Calculated properties

| Compound | Space group | Case | Method | Average volume per atom [Å³ per atom] | experiment |
|---|---|---|---|---|---|
| Sr2PdPtSn6 | Amm2, #38 | - | PET-OMAD-S (machine-learned potential) | 25.7 | - |
| SrIrCuZn | R3m, #160 | ε_[1-100] = -1.5%, uniaxial | PBEsol | 20.6 | - |
| KNa2TlCl4 | P2/m | - | r2SCAN | 26.9 | - |
| LiZrBi | P4/nmm, #129 | - | HSEsol | 24.0 | - |
| LaLiSTe | R-3m, #166 | biaxially strained by -0.75% in the (10-10) plane | r2SCAN | 27.7 | - |
| CaZnSn | P63mc, #186 | 0.5 GPa | LDA | 21.8 | CaZnSn (P63mc) at ambient pressure: volume = 23.86 Å³/atom (diffraction) |
| Sn2GeSi | Pmm2, #25 | - | AM05 | 27.9 | - |
| CdHg3SSeTe2 | Cm, #8 | - | HSE06 | 31.2 | - |
| ZnSc4Zr | P4/mmm, #123 | - | MACE-MPA-0 (machine-learned potential) | 22.5 | - |
| ZrP2O6F2 | P-3m1 | - | SevenNet-0+D3(BJ) (machine-learned potential) | 13.7 | - |
| CoGa2Se4 | I-42m, #121 | biaxially strained by -0.75% in the (001) plane | r2SCAN | 23.6 | - |
| SrTa2O6 | P-31m, #162 | - | PBEsol | 14.3 | SrTa2O6 (Pnma): volume = 13.12 Å³/atom (diffraction) |
| Sc3CoAu2 | P4/mmm, #123 | - | HSE06 | 18.5 | - |
| RuAl2 | I4/mmm | - | HSEsol | 13.4 | - |
| CsZnSb | R3m | - | PBEsol | 36.7 | - |
| Ta2NbWRu2 | Cmmm | at 20 GPa | mBEEF | 14.7 | - |